First-principles data

formula	space group	system	method	remark	result	experiment
RuPSe	P2₁/c, #14	wavelength: 850, thickness: 800, diameter: 10, bias: 2.8, gap: HSE06, bands: hse06, shift: -0.29	AMSET (on HSE06's bands)	with an input set by hand	photodiode electron mobility μ_n 56.4 cm²/(V s); μ_p in the photodiode 206.0 cm²/(V s)	-
ScAlO3 perovskite	Pnma	-	r2SCAN with the gap of HSE06, with independent particles	-	imaginary part of the film's refractive index at 365 nm 0.00; film RI at 365 nm 2.01	-
ilmenite-type lithium metaarsenate	-	-	HSE06+D3	-	computed minimum vertical gap between the valence and conduction bands 6.48 eV; ρ_calc 4.74 g/cm³; energy above the lowest-energy combination of other phases -59 meV atom⁻¹	LiAsO3 (C2/c): density = 3.66 g/cm³ (single crystal, pycnometry)
K₂BaSnTe₄	I4̄2m, #121	-	hybrid DFT (HSE06)	-	volume per atom 38 Å³ per atom	-
SrAu2Sb2	P21/m	-	DFT-PBEsol	-	smallest principal value of the phonon-limited resistivity tensor at 300 K with spin-orbit coupling (SOC) 35.95 μΩ cm; ratio of the largest to the smallest principal resistivity with spin-orbit coupling (SOC) 4.78; electrical resistivity due to phonon scattering at 77 K in the Ziman approximation, with spin-orbit interaction 11.33 μΩ cm; phonon-limited (1/ρ)(dρ/dT) at T = 300 K (with SOC) 0.341 % per K; Drude scattering time τ at 300 K (with SOC) 8.2 fs; plasma frequency (PBEsol+SOC) 3.44 eV	-
MgHg₂Se₃	Cc, #9	-	hybrid DFT (HSE06)	-	volume per atom 28 Å³ per atom	-
BaSb₂O₆ (barium antimonate)	P3̄1m, #162	temperature: 300	hybrid DFT (HSE06)	-	lattice thermal conductivity (LTC) along the highest-LTC direction, HSE06-BTE, 300 K 10.81 W/m-K; κ_L,avg (300 K, isotopically pure, BTE, HSE06) 8.53 W/m-K; four-phonon scattering rate normalized to the total rate for heat-carrying phonons at 300 K (BTE at the HSE06 level) 8.0 %; mean free path above which phonons carry half of the heat at 300 K (Boltzmann transport, HSE06) 24.5 nm; lattice thermal conductivity κ_a at 300 K (Boltzmann transport, HSE06 hybrid functional) 10.81 W/m-K; phononic thermal conductivity κ_ph parallel to the crystallographic b axis at 300 K from the BTE at the HSE06 level 10.81 W/m-K	-
Pb2Sb2Te4S	P-3m1	temperature: 600, bands: hse06, doping: 19	Boltzmann transport at a constant relaxation time (r2SCAN's bands fitted to HSE06's, without spin-orbit coupling)	-	Seebeck coefficient at 600 K and a hole concentration of 10¹⁹ cm⁻³ in the constant relaxation time approximation 272 uV/K; conductivity effective mass m*_c for 10¹⁹ cm⁻³ p-type doping at 600 K 0.49 m_0; N_v*K* for 10¹⁹ holes/cm³ at T = 600 K 0.8; p-type PF_max (600 K, τ = 10 fs) 8.8 μW/(cm K²); p-type PF_max (best axis, 600 K, τ = 10 fs) 21.4 μW/(cm K²); p-type power factor anisotropy at 600 K (best-axis peak over worst-axis value at the same doping) 1.6	-
Ba₃Ti₃O₈	C2/m, #12	-	DFT (r2SCAN)	-	ρ_calc 5.80 g/cm³; energy above the lowest-energy combination of other phases 29 meV atom⁻¹; cohesive energy 6.30 eV/atom; total density of states (TDOS) at E_F 0.19 per eV per atom	-
Cu2Ga2TeS3	C2	-	DD-r2SCANH with spin-orbit coupling	-	DD-r2SCANH minimum direct gap minus fundamental gap 0.00 eV	-
Cd₂SiO₄ (cadmium orthosilicate)	R3̄, #148	gap: HSE06, wavelength: 589, thickness: 500	r2SCAN with independent particles and HSE06's gap, at long wavelengths	-	independent-particle refractive index in the long-wavelength limit 1.77; independent-particle birefringence Δn in the long-wavelength limit 0.012	Cd2SiO4 (Fddd): size of the birefringence = 0.014 (at 589 nm)
ZnGa₂O₄ (zinc gallate)	Fd3̄m, #227	temperature: 300	Boltzmann equation in PET-OMat, on a structure that the potential relaxed and DFT didn't	-	Tr(κ_L)/3 at 300 K (BTE, ML interatomic potential) 18.57 W/m-K; lattice thermal conductivity along the most conductive direction at 300 K from the Boltzmann transport equation with a machine-learned potential 18.57 W/m-K; smallest eigenvalue of κ_lat (ML potential, phonon BTE, T = 300 K) 18.57 W/m-K; lattice thermal conductivity anisotropy ratio κ_max/κ_min at 300 K (BTE, machine-learned potential) 1.00; mean phonon thermal conductivity κ_ph at 300 K for isotopically pure material (Boltzmann transport, machine-learned force field) 18.83 W/m-K; mean relative phonon linewidth at 300 K (BTE, machine-learning potential) 1.74 %	thermal conductivity = 22.1 W/(m K) (single crystal, 295 K, laser flash diffusivity)
ZnAlON	Pmc2₁, #26	-	DFT (r2SCAN)	-	modulus of rigidity 73 GPa; Young's modulus E 190 GPa	-
Y₂Ag₃(001) surface	I4/mmm, #139	-	DFT (r2SCAN)	-	γ_surf 1.1 J m-2	-
La₃CuGeSe₇	P6₃, #173	-	r2SCAN's bands fitted to HSE06's (with spin-orbit coupling)	-	electronic band gap used (HSE06 hybrid functional, spin-orbit effects included) 2.02 eV	-
MgAl₂GeN₄	I4̄2m, #121	-	Meep, on r2SCAN with the gap of HSE06	-	flat-lens zone efficiency at λ = 365 nm 69.2 %	-
NpIn3	Pm-3m	-	r2SCAN, with independent particles	-	imaginary part of the film's refractive index at 193 nm 2.29; film RI at 193 nm 0.95; thickness for OD 3 at 193 nm 49 nm	-
Bi₂MgTiO₆ (bismuth magnesium titanate)	R3, #146	-	r2SCANh, of the electrons alone, at long wavelengths	-	birefringence Δn 0.094; optical index n 2.326	-
Cu₂Cd₃(PO₄)₄	P1, #1	-	r2SCAN+U	-	volume per atom 13 Å³ per atom	-
Dy₂Ge₂O₇ (dysprosium pyrogermanate)	C2/m, #12	-	HSE06, of the electrons alone, at long wavelengths	-	birefringence Δn 0.042; optical index n 1.773	-
Sn2MoO6	P42/mnm	-	hybrid DFT (HSE06)	-	computed minimum vertical gap between the valence and conduction bands 1.91 eV; ρ_calc 6.71 g/cm³	-
MgIn2S4	P4122	-	HSEsol	-	magnetic moment 0.0 μ_B/atom	-
wurtzite cadmium selenide	P6₃mc, #186	-	G0W0 with spin-orbit coupling	-	computed band gap E_g 1.7 eV	band gap = 1.74 eV (α, 298 K)
Sc₂CuSi₂	P4/mbm, #127	-	DFT (r2SCAN)	-	volume per atom 17 Å³ per atom	-